First-principles data

Within vdW-DF-cx, HfPb2GeO8 (space group #35) (remark: doubtful: it includes the strain energy of another functional's geometry) is found to have a formation energy of -1.8 eV per atom.
Within SevenNet-l3i5 (machine-learned potential), K2PdF6 (potassium hexafluoropalladate(IV)) (space group #164) is found to have a volume of 16 Å³ per atom. In the lab, it shows a volume of 14.68 Å³/atom (diffraction).
MgNi (space group #123) was studied in HSE06, where its formation energy equals -0.2 eV per atom.
Within HSE12, ordered Hg0.25Cd0.75S0.25Te0.75 (space group #156) (using the HgZn3STe3 cell parameters) is found to have a computed band gap of 1.1 eV.
Ba4SbSe2Br (space group #139) was studied in PBEsol, where its bulk modulus equals 33 GPa.
Within SCAN, Si7C (space group #6) (remark: doubtful: it includes the strain energy of another functional's geometry) is found to have a formation energy of 0.2 eV per atom.
Sr3Ca2Bi2O2 (space group P-4m2) was studied in HSE06, where its lowest optical phonon at the zone centre (negative if imaginary) equals -54.32 cm⁻¹.
Within r²SCAN, ordered Mg0.2Zn0.8O (space group #87) is found to have a lowest optical phonon at the zone centre (negative if imaginary) of 153.0 cm⁻¹.
CdZnS2 (space group P3m1) was studied in PET-MAD-S 1.6 (machine-learned potential), where its mean lattice thermal conductivity at 300 K equals 9.827 W/(m K), its lattice thermal conductivity across the c axis at 300 K equals 10.10 W/(m K), its lattice thermal conductivity along the c axis at 300 K equals 9.275 W/(m K) and its mean lattice thermal conductivity at 300 K with a single isotope of each element equals 10.29 W/(m K).
Mo2Ru3 (space group #139) was studied in PBEsol, where its resistivity times mean free path, ρλ (along c) equals 9.624 10⁻¹⁶ Ω m².
Within HSE06, Li2InGaSe4 (space group I-4) (at 3 GPa) is found to have a computed smallest direct gap of 3.049 eV.
ZnCu2SnTe3Se (space group #8) was studied in SevenNet-0 (machine-learned potential), where its formation energy equals -0.3 eV per atom.